PBEsol run on AuTlS2 (gold thallium sulfide) (No. 127), (100) face, 11.1 Å thick film finished: work function φ = 5.02 eV
HISS run on Hf2PdAu3 intermetallic (No. 99), (110) face, 4.9 Å thick film finished: work function φ = 4.57 eV
PBEsol run on Ca5Pt2 intermetallic (No. 15), (001) face, 3.7 Å thick film finished: work function φ = 2.77 eV
r2SCAN run on PtPd3Ni4 intermetallic (No. 139), (100) face, 9.4 Å thick film finished: work function φ = 4.90 eV
HSE06 run on Ba3Sr2In4 (P-3m1), (10-11) surface, 18.4 Å film finished: work function φ = 2.30 eV
HSE06+D3(BJ) run on HfTaS2Se2 (No. 8), 2D slab, N = 2 layers (remark: doubtful) finished: work function φ = 5.37 eV
r2SCAN run on Ag2Cu2In intermetallic (No. 166), (10-11) face, 10.0 Å thick film finished: work function φ = 4.01 eV
PBEsol run on Ba8AuIn2 intermetallic (No. 12), (001) face, 22.7 Å thick film (remark: doubtful: the cells may differ in a second way, such as a distortion that only some of them made, so their differences needn't come from the stated change) finished: work function φ = 2.20 eV
PBEsol run on Ba3Zn2Ge4, (110) film, about 8 Å thick (on the ordered crystal's own axes), with Mg for the outermost Zn finished: work function φ = 2.82 eV
r2SCAN run on SrMgPdGe2 (strontium magnesium palladium germanide) (No. 119), (100) face, 6.4 Å thick film finished: work function φ = 3.67 eV
r²SCAN+SOC run on Mg2Ru2Sn intermetallic (No. 127), (100) face, 9.9 Å thick film finished: work function φ = 3.88 eV
LDA run on VMnRuCo intermetallic (No. 216), (110) face, 6.2 Å thick film (remark: doubtful) finished: work function φ = 4.78 eV
r2SCAN run on Pd4Ag3 intermetallic (No. 139), (101) face, 8.3 Å thick film finished: work function φ = 4.54 eV
r2SCAN run on RuIr3Co intermetallic, (001)-oriented slab, approximately 10 Å thick, indexed in the ordered unit cell, with Rh on the outermost Ir sites (remark: doubtful) finished: work function φ = 4.97 eV
LDA run on Zr3MoAl2N2 (zirconium molybdenum aluminum nitride) (No. 156), (11-20) face, 7.9 Å thick film finished: work function φ = 3.50 eV
PBEsol run on ScPd2Ga intermetallic (No. 194), (10-10) face, 7.4 Å thick film finished: work function φ = 3.98 eV
r²SCAN+D3(BJ) run on ordered WSe0.5Te1.5 (No. 6), 2D slab, 1-layer slab (remark: doubtful) finished: work function φ = 4.45 eV
PBEsol run on MoP (molybdenum phosphide) (No. 109), (110) face, 5.6 Å thick film finished: work function φ = 4.50 eV
r2SCAN run on (10-10)-oriented Bi2AsTe surface (No. 166), 6.5 Å thick film finished: work function φ = 4.41 eV
PBEsol run on Sc3Co2Zn intermetallic (No. 123), (101) face, 8.9 Å thick film finished: work function φ = 3.58 eV
r2SCAN run on Ti5RuFe4 intermetallic (No. 123), (110) face, 6.3 Å thick film (remark: doubtful) finished: work function φ = 4.60 eV
HISS run on Ba2TaAs3 (Cmcm), (100) surface, 6.4 Å film finished: work function φ = 2.20 eV
r2SCAN run on SrN (strontium nitride) (No. 12), (001) face, 19.9 Å thick film finished: work function φ = 1.73 eV
r²SCAN+SOC run on Mg2La8In intermetallic (No. 12), (001) face, 22.8 Å thick film finished: work function φ = 2.98 eV
PBEsol run on (010)-oriented orthorhombic Ti3Sn surface, 5.2 Å thick film finished: work function φ = 4.34 eV
LDA run on Mg3Ni2In2 (R-3m), (10-11) surface, 11.5 Å film (remark: doubtful: the cells may differ in a second way, such as a distortion that only some of them made, so their differences needn't come from the stated change) finished: work function φ = 3.60 eV
r²SCAN+D3(BJ) run on (110)-oriented orthorhombic IrSi surface, 5.6 Å thick film finished: work function φ = 4.88 eV [measured: IrSi (Pnma): work function 5.08 eV (photoemission in UHV)]
HSE06 run on Mn3Fe4 intermetallic (No. 12), (110) face, 11.4 Å thick film (remark: doubtful) finished: work function φ = 4.14 eV
r2SCAN run on LuCu2Si2 (lutetium copper silicide) (No. 139), (100) face, 5.8 Å thick film finished: work function φ = 4.40 eV
MS2 run on CaMgGa2 intermetallic (No. 225), (110) face, 4.9 Å thick film (remark: doubtful) finished: work function φ = 3.07 eV
PBEsol run on V2Ti2O7 (vanadium titanium oxide) (No. 12), (010) face, 8.6 Å thick film finished: work function φ = 4.71 eV
optB88-vdW run on BaSr2Zn intermetallic, (110)-oriented slab, approximately 8 Å thick, indexed in the ordered unit cell, with Ca on the outermost Ba sites finished: work function φ = 1.45 eV